DFT results

B11 TiAg (space group P4/nmm), +0.8% axial strain in the [110] direction by PBEsol → V/N 17 A^3/atom [measured: unstrained TiAg (P4/mmm): volume 17.17 Å³/atom (diffraction)]
Kr (space group P63/mmc), +1% uniaxial strain along [1-100] by r2SCAN+D3(BJ) → me* 0.47 m_e [measured: unstrained Kr (solid, Fm-3m): electron mass 0.5 m_e (from Wannier series of methyl iodide impurity, impurity absorption spectra)]
La₃In₃ZrTe₈ (space group R3̄m) by PBEsol → C44 26.18 GPa, Voigt-Reuss-Hill Poisson ratio ν_VRH 0.209, longitudinal sound speed in the polycrystalline material 2.954 km/s, aggregate shear-wave velocity VS 1.792 km/s, elastic Debye temperature θD 179.4 K
TaAg₂Al₅ (space group I4/mmm) by PBEsol → C33 128.1 GPa, C44 58.05 GPa, Voigt-Reuss-Hill Poisson ratio ν_VRH 0.281, longitudinal sound speed in the polycrystalline material 5.157 km/s, aggregate shear-wave velocity VS 2.847 km/s, elastic Debye temperature θD 374.4 K
AgCd₂AlSe₄ (space group P1), 58% unlike-species pairs, P1 ordering by r²SCAN → V/N 27 A^3/atom
SnH₃Cl (space group Cmc2₁) by HSE06+D3 → calculated band gap 5.7 eV
Co₂PtCu₂ (space group R3̄m) by EAM (force field) (remark: without LO-TO splitting) → maximum zone-center phonon frequency (no LO-TO splitting) 273 cm⁻¹
LiCd₂InSe₄ (space group I4̄2m) by PET-OMAD-S+D3(BJ) (machine-learned potential) → minimum optical phonon frequency ω_min at the Γ point (imaginary modes negative) 45.74 cm⁻¹
molybdenum disulfide (space group R3̄m), in the NbS₂ lattice by GFN1-xTB (tight binding) → density of states N(E) averaged over approximately EF ± 0.2 eV 0.533 states/eV per atom, average vF 3.531 10⁵ m/s, Voigt–Reuss–Hill shear modulus 34.66 GPa, VRH-averaged elastic modulus E 91.10 GPa, C11 114.5 GPa, C12 35.55 GPa [measured: unstrained MoS2 (phase not stated): Young's modulus 270 GPa (single and few-layer)]
BaCuGa₃ (space group I4mm), +2.4% (001) biaxial strain by r²SCAN → density of states N(E) averaged over approximately EF ± 0.2 eV 0.416 states/eV per atom, E(ε) − E(0) 6.204 meV/atom, average in-plane stress (tensile positive) 1.927 GPa
W₂TiSe₆ (space group P6̄m2) by rVV10 (remark: without LO-TO splitting) → maximum zone-center phonon frequency (no LO-TO splitting) 315 cm⁻¹
Si₃Ge₆C (space group R3m) by LDA → density of states N(E) averaged over approximately EF ± 0.2 eV 0.061 states/eV per atom